Calculated properties

InGaP2 (R3m), on the lattice of InGaAs2 by HSE06 hybrid DFT → computed band gap 0.64 eV; vs experimental value: unstrained Ga0.5In0.5P (CuPt-ordered, R3m): band gap = 1.85 eV (298 K, ordered alloy, smallest gap observed)
In$_{2}$Cu (No. 225), at 20 GPa, started as I4/mmm by SCAN → computed band gap 0.00 eV
WMo$_{2}$Si$_{6}$ (No. 21), -4.5% biaxial strain in the (001) plane by DFT (PBEsol) → computed band gap 0.21 eV
Ca$_{3}$Zn$_{6}$As$_{3}$BiP$_{2}$ (No. 157) by DFT (PBEsol) → computed band gap 0.37 eV
GeBi$_{2}$Sb$_{2}$Te$_{7}$ (No. 164), -2.4% biaxial strain in the (0001) plane by HSE06@PBE → computed band gap 0.41 eV
Zn2SnSiO6 (R3), +2.4% biaxial strain in the (0001) plane, other dimensions held by DFT (PBE) → computed band gap 1.80 eV
TeGeO$_{4}$ (No. 65), on the lattice of TeSiO4 by PBE+D3 → computed band gap 0.28 eV
In$_{5}$As$_{3}$Sb$_{2}$ (No. 119), -2.4% biaxial strain in the (001) plane by DFT (PBEsol) → computed band gap 0.00 eV; vs experimental value: InAs0.6Sb0.4 (random alloy without CuPt ordering, F-43m): band gap = 0.12 eV (film, 13 K, photoluminescence)
Mg$_{6}$S$_{5}$Te (No. 156) by HSE06@PBE → computed band gap 1.93 eV
C3Si2 (R3m) by DFT (PBE) → computed band gap 0.29 eV
hexagonal InGaO3 (P63/mmc), -3% biaxial strain in the (11-20) plane by HSE06@PBE → computed band gap 3.52 eV; vs experimental value: unstrained InGaO3 (β-Ga2O3 type, C2/m): band gap = 3.3 eV (approximate)
SiSn (No. 69), -3.6% biaxial strain in the (010) plane by HSE06 hybrid DFT → computed band gap 0.00 eV
ZrWSn$_{2}$Se$_{4}$S$_{4}$ (No. 12), +1.5% biaxial strain in the (100) plane by r2SCAN meta-GGA → computed band gap 0.00 eV
Al$_{3}$GaN$_{4}$ (No. 221), at 12 GPa by GW (G0W0 from PBE) → computed band gap 3.77 eV; vs experimental value: Al0.75Ga0.25N (alloy, wurtzite, P63mc): band gap = 5.25 eV (film, 300 K, deep-UV photoluminescence)
SrPbBr$_{4}$ (No. 129) by r²SCAN+D3(BJ) → computed band gap 3.00 eV
wurtzite indium arsenide by mBJ → computed band gap 0.38 eV; vs experimental value: InAs (wurtzite, P63mc): band gap = 0.44 eV (nanostructure, 300 K, polarized photocurrent spectroscopy)
Pd$_{4}$Au$_{3}$Ag$_{2}$Sn$_{3}$ (No. 164), +2.4% biaxial strain in the (11-20) plane, other dimensions held by r2SCAN meta-GGA → computed band gap 0.00 eV
RuPd$_{2}$NiSi$_{4}$ (No. 6), +1.2% uniaxial strain along [100] by DFT (PBEsol) → computed band gap 0.00 eV
TiCrO$_{2}$ (No. 164) by DFT (PBEsol) → computed band gap 0.00 eV
Al3PAs2 (P3m1), at 4 GPa by PBE0 → computed band gap 2.70 eV
YNbO$_{4}$ (yttrium niobate) (No. 4) by HSE06@PBE → computed band gap 4.57 eV; vs experimental value: YNbO4 (monoclinic fergusonite, C2/c): band gap = 4.56 eV (powder, 300 K, diffuse reflectance)
ZrNCl (zirconium nitride chloride), freestanding sheet, -1.5% uniaxial strain in its plane, at right angles to a shortest lattice vector by PBE0@PBE → computed band gap 3.80 eV
FeIr2Ni (P4/mmm) by RPBE (remark: not the ground state) → computed band gap 0.00 eV
AgInCuSn (No. 6), at 1 GPa by DFT (PBE) → computed band gap 0.00 eV